According to vdW-DF2, tetragonal Cu<sub>2</sub>Bi<sub>2</sub>O<sub>2</sub>SSe [P4mm, tetragonal] has a volume of 19.0 Å^3/atom.

According to HSE, cubic intermetallic Sc<sub>2</sub>PtPd [Fm-3m, cubic] has a volume of 17.8 Å^3/atom.

According to LDA, monoclinic SnHgAu$_2$SSe$_3$ [Cm, #8] (on the lattice of Ag2HgSnSSe3) has a theoretical bandgap energy of 0.00 eV.

At the r²SCAN level, SnSi4C5 [I-4m2] shows a modulus of rigidity (Hill average) of 168.3 GPa, an isotropic Young's modulus in the Voigt–Reuss–Hill (VRH) scheme of 396.7 GPa, a C<sub>11</sub> of 470.1 GPa, a C<sub>12</sub> of 22.64 GPa and a C<sub>13</sub> of 126.4 GPa.

At the MACE-MPA-0+D3(BJ) (machine-learned potential) level, monoclinic POFCl<sub>2</sub> [P2<sub>1</sub>/c, monoclinic] (at 4 GPa) shows a lowest zone-center optical phonon frequency (negative if imaginary) of 60.40 cm⁻¹.

At the r2SCAN0 level, monoclinic LuBrI<sub>2</sub> [P2<sub>1</sub>/m, monoclinic] shows a theoretical smallest valence-to-conduction band gap at the same k-point of 4.494 eV.

According to HISS, tetragonal zinc indium selenide (ZnIn<sub>2</sub>Se<sub>4</sub>) [P-42m, tetragonal] (+2% biaxial strain in the (001) plane) (remark: without LO-TO splitting) has a highest-frequency Γ mode without LO–TO splitting of 215 cm⁻¹.

At the GGA-PBEsol level, orthorhombic AgCNS [Pnnm, orthorhombic] shows a volume of 19.6 Å^3/atom. In the lab, it shows a volume of 20.16 Å³/atom (diffraction).

At the HSE level, Li2CdGeS2Te2 [Fmm2] (remark: doubtful) shows a hole effective mass m<sub>h</sub>* harmonically averaged over directions of 0.616 m_0.

At the GGA-PBEsol level, tetragonal intermetallic In<sub>2</sub>NiCu [P4/mmm, tetragonal] (on the lattice of Mg2NiCu) shows a density of states within about 0.2 eV of the Fermi energy of 0.234 states/eV per atom, a Fermi velocity averaged over the Fermi surface of 10.34 10⁵ m/s, a direction-averaged Drude plasma frequency of 6.919 eV, a free-carrier plasma energy in the ab plane of 7.059 eV, a Drude plasma frequency for light polarized along c of 6.628 eV and a (ρλ)_avg over directions of 11.14 10⁻¹⁶ Ω m².

At the GGA-PBEsol level, KNaS [P4/nmm] shows a m<sub>e</sub>* of 0.32 m_0.

According to PET-OMAD-S (machine-learned potential), CuSbN2 [I-42d] (remark: without LO-TO splitting) has a highest-frequency Γ mode without LO–TO splitting of 591 cm⁻¹.

According to r2SCAN+rVV10, monoclinic TaGaSCl<sub>4</sub> [C2, monoclinic] has a theoretical bandgap energy of 2.27 eV.

According to GGA-PBEsol, tetragonal lithium manganese antimonide (LiMnSb) [P4/nmm, tetragonal] (remark: not the ground state) has a volume of 20.8 Å^3/atom.

At the r2SCAN-L level, cubic intermetallic CaLaPdAu [F-43m, cubic] shows a density of states within about 0.2 eV of the Fermi energy of 0.633 states/eV per atom and a Fermi velocity averaged over the Fermi surface of 5.485 10⁵ m/s.

At the PET-OMat-S (machine-learned potential) level, tetragonal calcium iron silicide (CaFe<sub>2</sub>Si<sub>2</sub>) [I4/mmm, tetragonal] (-2% uniaxial strain along [100]) shows a volume of 15.3 Å^3/atom.